HfMo3Se2Te6 in P3m1, +2.4% uniaxial strain along [0001] by r2SCAN+rVV10 => volume 26 Å³ per atom
TeSO4 in C2/c by HSE06+D3 => volume 20 Å³ per atom
iron monoaluminide in Pm-3m, no. 221, -0.8% biaxial strain in the (111) plane by EAM (force field) => volume 13 Å³ per atom [measured: unstrained FeAl (Pm-3m): volume 12.32 Å³/atom (diffraction)]
PInO3 in Pnma, no. 62 by SevenNet-l3i5 (machine-learned potential) => volume 12 Å³ per atom
Sc2PdCu in P4/mmm, no. 123 by PET-OMAD-S (machine-learned potential) => volume 17 Å³ per atom
Cd6S2SeTe3 in Cm, no. 8 by Stillinger-Weber (force field) => volume 30 Å³ per atom
tetragonal strontium stannate in I4/mcm, no. 140, -3% biaxial strain in the (001) plane by GGA-PBEsol => volume 13 Å³ per atom [measured: unstrained SrSnO3 (Pnma): volume 13.07 Å³/atom (diffraction)]
SrLaNaSTe2 in Cmcm, no. 63 by PET-OMAD-S (machine-learned potential) => volume 30 Å³ per atom
V in Im-3m by LDA => volume 13 Å³ per atom [measured: volume 13.82 Å³/atom (diffraction)]
InAlN2 in P3m1, no. 156 by HSE => volume 13 Å³ per atom
Ti2W3Ni in C2, no. 5, at 8 GPa by r²SCAN => volume 15 Å³ per atom
Ru4Si3Ge in R3, +1.2% uniaxial strain along [1-100] by r²SCAN => volume 13 Å³ per atom
Hf2ZrCo in Cmc21, no. 36, -1.6% uniaxial strain along [100] by GGA-PBEsol => volume 19 Å³ per atom
PbCd3S4 in Pm, no. 6, +0.75% biaxial strain in the (001) plane by HSE => volume 28 Å³ per atom
Co7NiGe4 in C2/m, no. 12 by optPBE-vdW => volume 12 Å³ per atom
Rb2Cu2TiS4 in P42/mcm, no. 132, -0.5% biaxial strain in the (001) plane by PET-OMat-S (machine-learned potential) => volume 23 Å³ per atom [measured: unstrained Rb2Cu2TiS4 (P42/mcm): volume 22.95 Å³/atom (153 K, diffraction)]
Fe2Ni3Ge in P-3m1, no. 164 by GGA-PBEsol => volume 11 Å³ per atom
C16H10ZnN4O2 in P-1, no. 2 by MACE-MPA-0+D3(BJ) (machine-learned potential) (remark: doubtful: it relaxed to a cell whose proportions differ from the given one's by over 8%) => volume 10 Å³ per atom
NiAs-type BaO in P63/mmc by r²SCAN => volume 21 Å³ per atom
chalcopyrite ZnGeP2 in I-42d, +3% uniaxial strain along [110] by PET-OMAD-S (machine-learned potential) => volume 20 Å³ per atom [measured: unstrained ZnGeP2 (I-42d): volume 20.05 Å³/atom (diffraction)]
RhTi4Al5 in P4/mmm, no. 123 by HSE => volume 16 Å³ per atom
Cs2BaCdAs2 in I4mm, no. 107 by r²SCAN => volume 39 Å³ per atom
La4Cu4O4SSe3 in P4mm, no. 99, +1.6% uniaxial strain along [110] by GGA-PBEsol => volume 17 Å³ per atom
Pb3HgTe4 in C2/c, no. 15, P1 order with 42% unlike pairs by PET-OMat-S (machine-learned potential) => volume 35 Å³ per atom
Mn2Fe3Al4 in P-3m1, no. 164 by GGA-PBEsol => volume 12 Å³ per atom
LiNbRhTl in F-43m by optB88-vdW => volume 16 Å³ per atom
Pb2Cd2ZnSe5 in Cm, no. 8 by MACE-MPA-0 (machine-learned potential) => volume 32 Å³ per atom
Hf2ZrSiO8 in P-42m, no. 111 by GGA-PBEsol => volume 10 Å³ per atom
indium monoselenide in I4/mmm, no. 139 by PET-OMat-S (machine-learned potential) => volume 26 Å³ per atom
Ti2S3Te in P3m1, no. 156, at 6 GPa by rVV10 => volume 19 Å³ per atom
Zr4MoGa3 in I4/mcm, no. 140, at 8 GPa by HSE => volume 18 Å³ per atom
HfTiV2Si4 in Pmmm, no. 47 by HSE => volume 14 Å³ per atom